Compound & Space group & System & Functional & Remark & Result & experiment \\
\hline
tetragonal Cr$_2$MoAg$_{12}$ & I4/m, tetragonal & - & PBEsol & - & volume 16.3 Å³ per atom & - \\
tetragonal MgCu$_2$WN$_4$ & I$\bar{4}$2m, tetragonal & [100] axis strained uniaxially by -1.5% & PBEsol & - & calculated band gap 0.00 eV & - \\
orthorhombic K$_2$SiAsP & Ima2, orthorhombic & - & r²SCAN50 & - & calculated band gap 4.01 eV & - \\
LiAg2TaSe4 & I-4 & - & SCAN0 & - & calculated smallest direct gap 3.422 eV & - \\
L12 TaIr$_3$ & - & - & PBEsol & - & elastic constant C44 277.5 GPa; Poisson's ratio (Hill average) 0.237; longitudinal speed of sound in a polycrystal 5.535 km/s; transverse speed of sound in a polycrystal 3.248 km/s; elastic Debye temperature 438.2 K & - \\
tetragonal TiNiCo$_2$ & P4/mmm, tetragonal & - & PBEsol+SOC & - & density of states within about 0.2 eV of the Fermi level 0.964 states/eV per atom; largest spin moment on one atom 0.873 μB; largest orbital moment on one atom, in size 0.048 μB & - \\
monoclinic MnSnSe$_4$ & P2/m, monoclinic & up-down-up-down spin configuration & rVV10 & - & calculated band gap 0.00 eV & - \\
monoclinic ordered NaSr$_{0.5}$Ca$_{0.5}$MgSiN$_3$ & C2, monoclinic & - & r²SCAN & doubtful & hole mass (harmonic mean over directions) 1.597 m_e & - \\
Pb5Ge3O8 & I4mm & - & revPBE0 & - & reflectance at 589 nm 18.55 %; refractive index at 589 nm 2.513; extinction coefficient at 589 nm 0.000; refractive index at 193 nm 2.173; extinction coefficient at 193 nm 1.579 & - \\
GeSnC & I41md & - & PET-MAD-S 1.6 (machine-learned potential) & - & volume 18.0 Å³ per atom & - \\
hexagonal CHF$_3$ & P6$_3$, hexagonal & under 8 GPa pressure & r²SCAN+rVV10 & - & volume 8.3 Å³ per atom & - \\
cubic La$_3$RuPb & Pm$\bar{3}$m, cubic & - & r²SCAN & - & density 7.428 g/cm³; mean distance to the nearest neighbour 2.952 Å; lattice constant a 5.452 Å; mean distance from the Pb site to its 12 nearest neighbours 3.855 Å & - \\
AgNi2IO6 & R3 & - & vdW-DF2 & not the ground state & net magnetic moment 0.40 μB per atom & - \\
C14H4S12 & P-1 & - & evGW@r²SCAN & - & calculated smallest direct gap 3.156 eV & - \\
monoclinic TaNb$_2$Ni$_2$Al$_7$ & Cm, monoclinic & - & PBEsol & - & formation energy -0.28 eV per atom & - \\
tetragonal CaIn$_2$O$_4$ & I4/mmm, tetragonal & - & SCAN & - & volume 13.0 Å³ per atom & - \\
Zr4Ir2Co & R-3m & at 8 GPa & optPBE-vdW & - & density of states within about 0.2 eV of the Fermi level 0.733 states/eV per atom; spin polarisation near the Fermi level 20.39 %; largest spin moment on one atom 0.880 μB & - \\
orthorhombic CaGaF$_5$ & Immm, orthorhombic & - & HSE06+BSE & - & binding energy of the lowest direct exciton 1.987 eV; energy of the lowest bright exciton 6.687 eV; refractive index at 589 nm with excitons 1.428 & - \\
monoclinic Al$_2$BrClTe$_2$ & Cm & - & HSE06+D3 & - & calculated band gap 3.04 eV & - \\
rhombohedral Hg$_2$Be$_3$SSe$_4$ & R3m, rhombohedral & - & PET-MAD-S 1.6 (machine-learned potential) & - & elastic constant C44 17.09 GPa; Poisson's ratio (Hill average) 0.320; longitudinal speed of sound in a polycrystal 3.928 km/s; transverse speed of sound in a polycrystal 2.019 km/s; elastic Debye temperature 243.7 K & - \\
CdTiBr6 & R-3 & - & r²SCAN & - & mean electron effective mass 1.25 electron masses & - \\
GaAl4P4Sb & R3m & - & PET-OMAD-S (machine-learned potential) & - & elastic constant C44 32.44 GPa; Poisson's ratio (Hill average) 0.292; Vickers hardness (empirical estimate) 5.354 GPa; longitudinal speed of sound in a polycrystal 6.129 km/s; transverse speed of sound in a polycrystal 3.322 km/s; elastic Debye temperature 394.6 K & - \\
tetragonal CoPtNi$_3$Al$_3$ & P4mm, tetragonal & - & MS-PBEl & - & density of states within about 0.2 eV of the Fermi level 0.581 states/eV per atom & - \\
Hf8NiPd & P4/mmm & +2% uniaxial strain along [110] & r²SCAN & - & mean transverse strain -0.745 % & - \\
C40 VSi$_2$ & P6$_2$22, hexagonal & [0001] axis strained uniaxially by +1% & PBEsol & - & volume 12.5 Å³ per atom & unstrained VSi2 (P6422): volume 12.82 Å³/atom (diffraction) \\
tetragonal ScRhIn$_5$ & P4/mmm, tetragonal & [100] axis strained uniaxially by +1% & HSE06 & - & calculated band gap 0.00 eV & - \\
tetragonal PdNi$_2$Si$_2$ & I4/mmm, tetragonal & under 2 GPa pressure & PBEsol & - & density of states within about 0.2 eV of the Fermi level 0.589 states/eV per atom & - \\
triclinic C$_{18}$H$_{10}$Cl$_2$O$_2$Se$_2$ & P$\bar{1}$, triclinic & - & HSE06+D3 & - & calculated smallest direct gap 1.933 eV & - \\
cubic MgBe$_3$Se$_4$ & P$\bar{4}$3m, cubic & (001) in-plane biaxial strain of -3% & HSE06 & - & mean electron effective mass 0.40 electron masses & - \\
orthorhombic LiGeNO & Pmmn, orthorhombic & - & PBEsol & - & calculated smallest direct gap 1.935 eV & - \\
HgS & P3121 & - & r²SCAN+D3(BJ) & - & density of states within about 0.2 eV of the Fermi level 0.294 states/eV per atom & - \\
Nb4Al3Mo2 & P-3m1 & - & r²SCAN+SOC & - & volume 16.6 Å³ per atom & - \\